Computed values

Within PBE+D3, half-Heusler TiNiSn is found to have a cell parameter a of 5.880 Å. Measurements on it find a = 5.931 Å (half-Heusler, synchrotron powder XRD). Within DFT-PBEsol, orthorhombic MgB4 (Pnma) is found to have a cell parameter a of 5.437 Å and a c-axis length of 7.416 Å. Measurements on it find a = 5.464, b = 4.428, c = 7.472 Å (diffraction, on the paper's own axes). Within AM05, cubic GaV4S8 is found to have a cell parameter a of 9.521 Å. In experiments on GaV4S8 (F-43m), a = 9.665 Å (295 K, synchrotron powder X-ray diffraction). Within DFT-PBEsol, delta-Y2S3 (P21/m) is found to have a cell parameter a of 10.098 Å, a unit-cell parameter b of 3.979 Å and a c-axis length of 17.410 Å. cubic GdIn3 (Pm-3m) was studied in DFT (LDA), where its cell parameter a equals 4.522 Å. In experiments on it, a = 4.606 Å (powder, 297 K, X-ray diffraction). monoclinic NaH3Se2O6 (P21/c) was studied in DFT-HSE06, where its cell parameter a equals 5.841 Å, its unit-cell parameter b equals 5.101 Å, its c-axis length equals 11.582 Å and its lattice parameter β equals 117.64 deg. Within revTPSS, β-MnS (F-43m) is found to have a cell parameter a of 5.486 Å. As measured, it has a = 5.611 Å (zincblende). Within rev-vdW-DF2, V6O13 (C2/m) is found to have a cell parameter a of 11.874 Å, a unit-cell parameter b of 3.673 Å, a c-axis length of 10.132 Å and a lattice parameter β of 100.73 deg. When it is measured, a = 11.922, b = 3.68, c = 10.138 Å (on the paper's own axes). Within HSEsol, inverse spinel CoGa2O4 (Imma) is found to have a cell parameter a of 5.737 Å, a unit-cell parameter b of 5.876 Å and a c-axis length of 8.282 Å. chalcocyanite (CuSO4) was studied in BLYP, where its cell parameter a equals 8.482 Å, its unit-cell parameter b equals 6.987 Å and its c-axis length equals 5.189 Å. Experiment gives it a = 8.39, b = 6.69, c = 4.83 Å (diffraction, on the paper's own axes). D019 YAl3 (P63/mmc) was studied in PBE0, where its cell parameter a equals 6.257 Å and its c-axis length equals 4.625 Å. Experimentally, it has a = 6.276, c = 4.582 Å. Within RPBE, rhombohedral Sr3Cr2O8 (R-3m) is found to have a cell parameter a of 5.734 Å and a c-axis length of 20.464 Å. Experiment gives it a = 5.562, c = 20.221 Å (trigonal R-3m, single crystal, earlier single-crystal diffraction). cubic AlN (F-43m) was studied in rVV10, where its cell parameter a equals 4.416 Å. When it is measured, a = 4.38 Å (zincblende, 298 K). orthorhombic YAu3 (Pmmn) was studied in r2SCAN+rVV10, where its cell parameter a equals 4.988 Å, its unit-cell parameter b equals 6.129 Å and its c-axis length equals 5.096 Å. Within revPBE, triclinic Hg7InS6Cl5 (P-1) (remark: it relaxed far from the starting structure) is found to have a cell parameter a of 8.117 Å, a unit-cell parameter b of 11.817 Å, a c-axis length of 14.754 Å, an angle between the b and c axes of 112.67 deg, a lattice parameter β of 110.01 deg and a unit-cell parameter γ of 86.14 deg. Within DFT-r2SCAN, double perovskite Ba2YbTaO6 is found to have a cell parameter a of 8.399 Å. When it is measured, a = 8.39 Å (diffraction). Within RPBE, orthorhombic CsVO3 (Pbcm) (remark: it relaxed far from the starting structure) is found to have a cell parameter a of 6.260 Å, a unit-cell parameter b of 14.942 Å and a c-axis length of 5.772 Å. As measured, it has a = 5.393, b = 12.249, c = 5.786 Å (diffraction, on the paper's own axes). Ti2GaN (P63/mmc) was studied in OFR2, where its cell parameter a equals 2.986 Å and its c-axis length equals 13.192 Å. In the lab, Ti2GaN (P63/mmc) shows a = 3, c = 13.3 Å. Within BLYP, AlB2-type TaB2 is found to have a cell parameter a of 3.104 Å and a c-axis length of 3.416 Å. Experimentally, it has a = 3.078, c = 3.265 Å (AlB2 type). Within revPBE, ZrSi2 (Cmcm) is found to have a cell parameter a of 3.717 Å, a unit-cell parameter b of 14.870 Å and a c-axis length of 3.692 Å. Experiment gives it a = 3.697, b = 14.74, c = 3.666 Å (powder, Debye-Scherrer X-ray diffraction, on the paper's own axes). Within r2SCAN+D3, monoclinic YCd4O(BO3)3 (Cm) is found to have a cell parameter a of 7.903 Å, a unit-cell parameter b of 15.674 Å, a c-axis length of 3.477 Å and a lattice parameter β of 99.90 deg. Within LAK, EuMnO3 (Pnma) is found to have a cell parameter a of 5.484 Å, a unit-cell parameter b of 7.762 Å and a c-axis length of 5.459 Å. In experiments on it, a = 5.866, b = 7.448, c = 5.34 Å (diffraction, on the paper's own axes). chalcopyrite CdGeAs2 (I-42d) was studied in rev-vdW-DF2, where its cell parameter a equals 6.013 Å and its c-axis length equals 11.385 Å. Measurements on CdGeAs2 (I-42d) find a = 5.943, c = 11.217 Å (chalcopyrite, 298 K). orthorhombic BaZnF4 (Cmc21) was studied in optB88-vdW, where its cell parameter a equals 4.248 Å, its unit-cell parameter b equals 14.528 Å and its c-axis length equals 5.836 Å. Experiment gives BaZnF4 (Cmc21) a = 4.204, b = 14.573, c = 5.848 Å (290 K, diffraction, on the paper's own axes). orthorhombic SrMgSnSe4 (Fdd2) was studied in vdW-DF2, where its cell parameter a equals 22.678 Å, its unit-cell parameter b equals 22.696 Å and its c-axis length equals 13.855 Å. Experiment gives it a = 21.76, b = 21.858, c = 13.406 Å (293 K, diffraction, on the paper's own axes). monoclinic Na2In2GeSe6 (Cc) was studied in revPBE, where its cell parameter a equals 13.024 Å, its unit-cell parameter b equals 8.598 Å, its c-axis length equals 13.309 Å and its lattice parameter β equals 108.09 deg. Within DFT-PBEsol, PbCl2-type ThS2 (Pnma) is found to have a cell parameter a of 7.197 Å, a unit-cell parameter b of 4.224 Å and a c-axis length of 8.564 Å. In the lab, it shows a = 7.263, b = 4.267, c = 8.617 Å (diffraction, on the paper's own axes). Within vdW-DF3-opt2, monoclinic K2Sn2S5 (C2/c) is found to have a cell parameter a of 11.070 Å, a unit-cell parameter b of 7.689 Å, a c-axis length of 11.623 Å and a lattice parameter β of 107.92 deg. Ti2AlC MAX phase (P63/mmc) was studied in r2SCANh, where its cell parameter a equals 3.048 Å and its c-axis length equals 13.683 Å. In the lab, it shows a = 3.06, c = 13.62 Å (H phase, Cr2AlC type). monoclinic Hg3Se2Br2 (C2/m) was studied in RPBE (remark: it relaxed far from the starting structure), where its cell parameter a equals 20.800 Å, its unit-cell parameter b equals 10.412 Å, its c-axis length equals 10.274 Å and its lattice parameter β equals 88.18 deg. Experiment gives it a = 17.529, b = 9.408, c = 9.775 Å (on the paper's own axes). HoB2 (P6/mmm) was studied in r2SCANh, where its cell parameter a equals 3.276 Å and its c-axis length equals 3.820 Å. In the lab, HoB2 (P6/mmm) shows a = 3.281, c = 3.813 Å (AlB2 type, polycrystal, X-ray diffraction). hexagonal Lu5Ge3 (P63/mcm) was studied in DFT-PBEsol, where its cell parameter a equals 8.184 Å and its c-axis length equals 6.107 Å. In the lab, it shows a = 8.24, c = 6.17 Å (hexagonal).